SiO2, (100) film, about 8 Å thick; HSE06@PBE; calculated band gap 6.51 eV
Sn2Si3Ge5 [C2, No. 5]; r2SCAN+rVV10; calculated band gap 0.67 eV
Sn4Se5S3 [Cm, No. 8], atomically thin sheet, number of layers: 1; PBE+D3(BJ); mean distance to the nearest neighbour 2.646 Å; height between the outermost atoms 3.248 Å; lattice constant a 7.537 Å; lattice constant b 13.04 Å
LuH2 (lutetium hydride) [I4/mmm, No. 139], yttrium substituting for lutetium (YLu), doped at 1 in 8, biaxially strained by -2% in the (001) plane; WC; density of states within about 0.4 eV of the Fermi level 0.195 states/eV per atom
SrRu2As2 (strontium ruthenium arsenide) [I4/mmm, No. 139], (100) facet, 8.3 Å thin film; DFT (PBE); work function 3.65 eV
CuO (copper oxide) [P42/mmc, No. 131], (101) facet, 10.1 Å thin film; r2SCAN meta-GGA; density of states within about 0.2 eV of the Fermi level 0.570 states/eV per atom
KZnP (potassium zinc phosphide) [P63/mmc, No. 194], neutral zinc self-interstitial (Zn_i), -1% biaxial strain in the (0001) plane, 24-atom supercell; PW91; calculated widest gap near the Fermi level 0.556 eV; calculated gap between filled and empty levels 0.556 eV
Sb2S3, atomically thin sheet; DFT-LDA; ionization energy 5.50 eV
rutile HfO2(001) surface, 4.8 Å thin film; DFT (PBEsol); ionization energy 4.74 eV
ZrTiSeO5, atomically thin sheet; HSEsol (remark: doubtful); ionization energy 7.26 eV
SnSi4C5 [P3m1, No. 156], neutral vacant silicon site (VSi) (site 2 of 4), pure-element reservoirs, 30-atom supercell; DFT (PBE) (remark: doubtful: it includes the strain energy of another functional's geometry); formation energy 7.09 eV
ZnSnSi2O7 [C2, No. 5], antimony substituting for silicon (SbSi), on 1 of 6 sublattice sites; DFT (PBEsol); lattice constant a 6.647 Å; lattice constant b 8.312 Å; lattice constant c 4.823 Å; mean distance from the doped site to its 4 nearest neighbours 1.996 Å; change in volume per atom 3.683 %
Cu3In2AlO6 (copper indium aluminum oxide) [C2/m, No. 12], (100) facet, 10.1 Å thin film; MACE-MPA-0+D3(BJ) (machine-learned potential); surface energy 1.50 J/m²
MgZn3O4 (magnesium zinc oxide) [Cm, No. 8], (010) facet, 6.5 Å thin film; DFT (PBEsol); ionization energy 5.93 eV
Cd2HgSeTe2 [P3m1], (11-20) surface, 9.0 Å film; r2SCAN meta-GGA; electron affinity 4.20 eV
rhombohedral graphite (C) [R-3m, No. 166], atomically thin sheet, 3-layer slab; r2SCAN meta-GGA (remark: doubtful); work function 4.35 eV; vs experiment: C (graphene): work function = 4.5 eV (monolayer, pristine, undoped)
Pb6S5Se(100) surface [C2/m, No. 12], 6.4 Å thin film; RPBE; calculated smallest direct gap 0.466 eV
beta-InSe [P63/mmc], sheet, 1 layer; rVV10; electron affinity 4.77 eV; vs experiment: InSe (layered, R3m): electron affinity = 4.45 eV (few layers)
L11 NiCu; DFT (PBEsol); lattice constant a 2.472 Å; lattice constant c 12.21 Å; density 9.424 g/cm³; mean distance to the nearest neighbour 2.472 Å; shortest distance between two atoms 2.472 Å
Zr3C2N [P-31m], (10-10) surface, 4.9 Å film; r2SCAN meta-GGA; work function 3.21 eV
LiF (lithium fluoride) [I4/mmm, No. 139], neutral interstitial hydrogen atom (H_i), +0.5% biaxial strain in the (001) plane, 32-atom supercell; DFT-LDA; net spin moment of the cell 1 μB; largest spin moment on one atom 0.377 μB
Sc6InN7 (scandium indium nitride) [R-3m, No. 166], neutral vacant scandium site (VSc) (site 1 of 3), pure-element reservoirs, 42-atom supercell; PET-OMat-S (machine-learned potential); formation energy 8.98 eV
cubic double perovskite Ba2MgReO6, neutral vacant barium site (VBa), periodic cell with 30 atoms; rSCAN; net spin moment of the cell 0.878 μB; largest spin moment on one atom 0.456 μB
rhodochrosite (MnCO3) [R-3c]; DFT (PBEsol); largest spin moment on one atom 4.450 μB; vs experiment: ordered moment = 5 μB (calcite, for Mn)